First-principles data

Sr$_{2}$RuH$_{6}$ in Fm-3m, no. 225 by DFT (r2SCAN) → mass per unit volume 4.29 g/cm³, ΔE vs. competing phases -260 meV/atom, cohesive energy (E$_{coh}$) 3.36 eV atom⁻¹; vs measured: density 4.25 g/cm³ (fluorite-type metal lattice)
CuNi3O6 in P-1 by r²SCAN, harmonic → lowest zone-center optical phonon frequency from r2SCAN (imaginary modes shown as negative) -532 cm-1, r2SCAN maximum zone-center phonon frequency without the nonanalytic correction 618 cm-1, r2SCAN frequency of the softest cell-doubling mode (imaginary shown as negative) -379 cm-1, phonon ω$_{min}$ (r2SCAN, negative if imaginary, else 0) -532 cm-1, highest phonon frequency calculated with r2SCAN 633 cm-1
TiCu$_{2}$P in I4$_{1}$/amd, no. 141 by DFT (r2SCAN) → formation energy -0.63 eV atom⁻¹
BaNiSn$_{3}$ in I4mm, no. 107 by DFT (r2SCAN) → average volume per atom 25.6 Å³/atom
orthorhombic CsCu$_{5}$S$_{3}$ by DFT (r2SCAN) → mass per unit volume 5.39 g/cm³, ΔE vs. competing phases 11 meV/atom, cohesive energy (E$_{coh}$) 3.70 eV atom⁻¹
Rh$_{8}$Pd in I4/mmm, no. 139 by DFT (r2SCAN) → compression modulus 270 GPa
Mn$_{5}$Fe$_{4}$O$_{12}$ in P-1, no. 2 by r²SCAN+U → average volume per atom 11.2 Å³/atom
α-SnS in Pnma, no. 62 by r²SCAN+rVV10 → average volume per atom 24.6 Å³/atom; vs measured: volume 24.54 Å³/atom (diffraction)
Ba$_{2}$NiUO$_{6}$ in Fm-3m, no. 225 by DFT (r2SCAN) → shear modulus 59 GPa, modulus of elasticity 152 GPa
CoGaSn in Pnma by DFT (r2SCAN) → mass per unit volume 8.21 g/cm³, ΔE vs. competing phases 107 meV/atom, cohesive energy (E$_{coh}$) 3.63 eV atom⁻¹, electronic DOS g(E$_{F}$) 0.54 per eV per atom
BaNi$_{2}$(AsO$_{4}$)$_{2}$ in R-3, no. 148 by r²SCAN+U → E(lowest collinear) − E(spin spiral) 0.0 meV per magnetic atom, canting angle from collinear alignment of the spin spiral's closest spins that rotate relative to each other 0.00 °, spin-spiral rotation angle per unit length 0 ° per nm
K2PO3F in Pnma by hybrid DFT (HSE06) → calculated min. direct gap 6.41 eV
Sr$_{5}$B$_{4}$TeO$_{14}$ in P4/mnc, no. 128 by DFT (r2SCAN) → net magnetization 0.00 μB per atom
Ca3Si2As4 in P21/c by DFT (r2SCAN) → mass per unit volume 3.69 g/cm³, ΔE vs. competing phases -57 meV/atom, cohesive energy (E$_{coh}$) 4.00 eV atom⁻¹
MgAgSb in F-43m, no. 216 by DFT (r2SCAN) → formation energy -0.27 eV atom⁻¹
Zr$_{5}$H$_{8}$ in I4/m, no. 87 by DFT (r2SCAN) → average volume per atom 10.5 Å³/atom
(010)-oriented Ag2HgSnSeS3 surface in Cm by DFT (r2SCAN) → specific surface energy 0.34 J m-2
RhGeO$_{2}$ in R-3m, no. 166 by DFT (r2SCAN) → calculated band-gap energy 0.00 eV
Ti$_{2}$Sn$_{3}$ in Cmce, no. 64 by PBEsol+DMFT at 600 K with a fixed double counting, paramagnetic → energy gap from paramagnetic DMFT 0.0 eV, effective mass enhancement from dynamical mean-field theory 1.19, γ$_{DMFT}$ per f.u. 7.5 mJ/(mol K²), largest equal-time local moment along one axis in DMFT 1.68 Bohr magnetons, largest long-time local moment (z component, paramagnetic DMFT) 0.19 Bohr magnetons
Ba$_{2}$La$_{4}$CuPtO$_{10}$ in Cmmm, no. 65 by r²SCAN+U+rVV10 → average volume per atom 15.3 Å³/atom
Sc3Ir4Zn in Im-3m by DFT (r2SCAN) → formation energy -0.90 eV atom⁻¹
SrCoF5 in P21/c by PBEsol+DMFT at 600 K, paramagnetic → largest equal-time local moment along one axis in DMFT 3.83 Bohr magnetons, largest long-time local moment (z component, paramagnetic DMFT) 3.80 Bohr magnetons, DMFT band gap in the paramagnetic phase 3.88 eV
(12-1) AgCuGa$_{2}$Te$_{2}$Se$_{2}$ surface in C2, no. 5 by r²SCAN+rVV10 → specific surface energy 0.47 J m-2
Cs2V4O9 in I-42d by DFT (r2SCAN) → compression modulus 43 GPa